First-principles data

At the PW91 level, Ca1 Pd2 Si2 (space group #139) shows a density of states within about 0.2 eV of the Fermi energy of 0.516 states/eV per atom. According to PBEsol, BaY2MnO5 (space group Immm) has an atomic volume of 13.7 Å³/atom. According to PBEsol, BaSrZr2O6 (space group Pmm2) has a longest Sr bond length in the first coordination shell of 3.171 Å. According to PBEsol, As1 Ga1 In1 N1 (space group #160) ([11-20] axis strained uniaxially by +3%) has a density of states within about 0.2 eV of the Fermi energy of 0.291 states/eV per atom, a strain energy per atom of 2.360 meV per atom and an applied uniaxial stress (σ > 0 for tension) of 1.218 GPa. According to PBEsol, Al2 Cu1 Ir1 (space group #186) ([1-100] axis strained uniaxially by -1.2%) has a calculated band gap E_g of 0.00 eV. According to PBE, Hg2 Se1 Te3 Zn2 (space group #8) has a mean bond length between the Zn site and its 4 nearest neighbours of 2.677 Å. At the PET-OMat-S (machine-learned potential) level, InGa2PAs2 (space group P3m1) (+3% uniaxial strain along [11-20]) shows a softest optical mode frequency at q = 0 (negative if unstable) of 44.15 cm⁻¹. At the LDA level, Hg1 Se2 Zn1 (space group #186) shows a bulk modulus K of 62 GPa. According to rev-vdW-DF2, Co1 Ni1 Pt2 Si4 (space group #6) ((010) in-plane biaxial strain of -1%) has a strain energy per atom of 1.572 meV per atom and a half-trace of the in-plane stress tensor (compression negative) of -2.009 GPa. According to LDA, PF4I (space group P4/nmm) has a calculated band gap E_g of 2.10 eV. At the PBEsol level, a free-standing 2D crystal of Nb1 Pd1 S6 Ta1 (uniaxially strained by +1.5% along a shortest lattice vector) shows a vacuum work function of 5.79 eV. According to PBEsol, Sr2ZnWO6 (space group P21/c) (+1.5% uniaxial strain along [010]) (remark: doubtful) has a directionally averaged hole effective mass (harmonic mean) of 0.832 m₀. At the B3LYP level, Al1 In2 O6 Sc1 (space group #146) ((10-10) in-plane biaxial strain of -1.2%) shows a calculated smallest direct gap of 4.612 eV. According to RPBE, Se8 Ta1 Ti1 Zr2 (space group #12) ((100) in-plane biaxial strain of +1.5%) (remark: doubtful: the average over energy may be far from the value at the Fermi level itself, and can even change the other way) has a density of states within about 0.4 eV of the Fermi energy of 0.349 states/eV per atom. At the r2SCAN level, C1 Hf1 N5 V5 (space group #156) ((0001) in-plane biaxial strain of -1.2%) shows a lattice strain perpendicular to the (0001) planes of 0.837 %. At the HSE06@PBE level, a free-standing 2D crystal of Mo1 S4 Se2 W2 (biaxial strain ε_∥ = +4%) shows a calculated band gap E_g of 1.54 eV. At the PET-OMat-S (machine-learned potential) level, Mn1 O8 Sr3 V1 (space group #160) (+3% (0001) biaxial strain, out-of-plane dimension fixed) shows a strain energy per atom of 11.79 meV per atom and a half-trace of the in-plane stress tensor (compression negative) of 4.080 GPa. According to PET-OMat-S (machine-learned potential), Al3BP3Sb (space group P3m1) has an atomic volume of 20.3 Å³/atom. According to GLLB-SC, In1 P1 S4 (space group #82) ([100] axis strained uniaxially by +3%) has an average electron effective mass of 0.50 m₀. In the lab, Ag (Fm-3m) shows a longitudinal speed of sound of 3.65 km/s (isotropic) and a transverse speed of sound of 1.59 km/s (293 K, isotropic solid). In the lab, Ag (fcc, Fm-3m) shows a Poisson's ratio of 0.367. According to WC, 4H-Ag (space group #194) has a C13 of 78.70 GPa, a C33 of 193.2 GPa, a C44 of 29.92 GPa, a Poisson's ratio (Voigt–Reuss–Hill average) of 0.375, a longitudinal sound velocity v_l (polycrystalline) of 3.837 km/s and an isotropic aggregate V_S of 1.715 km/s. In the lab, AlP (zincblende, F-43m) at ambient pressure shows a static permittivity of 9.9. According to r2SCAN+D3(BJ), wurtzite AlP (space group P63mc) (at 1.5 GPa) has a total (electronic + ionic) dielectric constant of 9.5. Measurements on ZnF2 (P42/mnm) find a formation enthalpy of -764.4 kJ/mol (298 K, fluorine bomb calorimetry). At the r2SCAN level, rutile ZnF2 (space group #136) shows an E_form of -2.60 eV atom⁻¹. Experimentally, SiC (P63mc) has a band gap of 3.26 eV (4H polytype). At the GW (G₀W₀@PBEsol) level, 4H-SiC shows a calculated band gap E_g of 3.06 eV. According to LDA, TiPtS4 (space group P2/m) (remark: doubtful: it includes the strain energy of another functional's geometry) has an E_form of -0.90 eV atom⁻¹. According to GLLB-SC, vacancy-ordered double perovskite Rb2SnBr6 (-2.25% (001) biaxial strain, out-of-plane dimension fixed) (remark: doubtful) has a directionally averaged hole effective mass (harmonic mean) of 1.163 m₀. At the GLLB-SC level, a free-standing 2D crystal of S1 Te1 W1 shows a calculated band gap E_g of 1.98 eV. At the r2SCAN level, Co1 Fe1 Ni1 Ti1 (space group #25) (remark: doubtful) shows a total magnetic moment per atom of 0.93 μ_B/atom. At the rVV10 level, Ti2Si3C3Sn2 (space group R3m) shows a density of states within about 0.2 eV of the Fermi energy of 0.459 states/eV per atom. According to PBE+D3, InGa2AlS6 (space group Cm) has an average electron effective mass of 0.17 m₀. Experiment gives MoB (β, Cmcm) at ambient pressure a band gap of 0 eV (metallic, no gap). According to r2SCAN, beta-MoB (space group #63) (P = 2.5 GPa) has a calculated band gap E_g of 0.00 eV. At the r2SCAN level, wolframite-type MgWO4 (-3% (010) biaxial strain, out-of-plane dimension fixed) (remark: doubtful) shows a directionally averaged hole effective mass (harmonic mean) of 1.491 m₀. At the PBE level, CdZnNbVO7 (space group P1) (-2% biaxial strain in the (001) plane) shows a directionally averaged hole effective mass (harmonic mean) of 2.511 m₀, a strain energy per atom of 5.310 meV per atom and a half-trace of the in-plane stress tensor (compression negative) of -2.933 GPa.